DFT results

TaNb2O6, sheet by PBEsol -> work function 5.37 eV
hexagonal sodium antimonide (P63/mmc) by PBE (remark: without LO-TO splitting) -> highest Γ-point phonon frequency 208 cm^-1
NiCuAl2 (P4/mmm), +2% uniaxial strain along [001] by PBE -> V/N 12.7 Å³/atom
trigonal TaReS2Te2 (P3m1) by LDA+SOC -> density of states N(E) averaged over approximately EF ± 0.2 eV 0.789 states/eV per atom
monoclinic LaSbO3 (P21/m), on the lattice of LaAsO3 by HSE06 -> calculated Eg 1.89 eV
rhombohedral ordered Mg0.5Zn0.5SnO3 (R3), +3.6% biaxial strain in the (0001) plane, other dimensions held by PBEsol -> calculated min. direct gap 1.623 eV
hexagonal MoSbBr (P-6m2) by PBE -> density of states N(E) averaged over approximately EF ± 0.2 eV 1.062 states/eV per atom
CrI2 (P21), +1.5% biaxial strain in the (010) plane by vdW-DF-C09 -> largest atomic spin magnetic moment 3.754 Bohr magnetons; vs experimental value: unstrained CrI2 (Cmc21): ordered moment = 2.95 μB (for Cr, 8 K, time-of-flight neutron powder diffraction)
cubic indium(I) bromide (InBr) (Pm-3m) by HSE06 -> calculated Eg 1.64 eV; vs experimental value: InBr (Cmcm): band gap = 2.13 eV (an indirect exciton gap, at 2 K, by wavelength-modulated absorption, on a single crystal)
NiCu (I41/amd), +1.5% biaxial strain in the (001) plane by EAM (force field) -> elastic strain energy 2.040 meV per atom, mean biaxial stress (tension positive) 1.792 GPa
TaWTe4, free-standing 2D crystal by MS2 -> density of states N(E) averaged over approximately EF ± 0.2 eV 0.634 states/eV per atom
L12 FePd3 (Pm-3m) by PBE -> density of states N(E) averaged over approximately EF ± 0.2 eV 0.851 states/eV per atom, mean carrier speed at the Fermi energy 3.091 10⁵ m/s, spin polarization around the Fermi energy -46.51 %, largest atomic spin magnetic moment 3.200 Bohr magnetons; vs experimental value: ordered moment = 2.72 μB (Cu3Au type, for Fe, ordered state)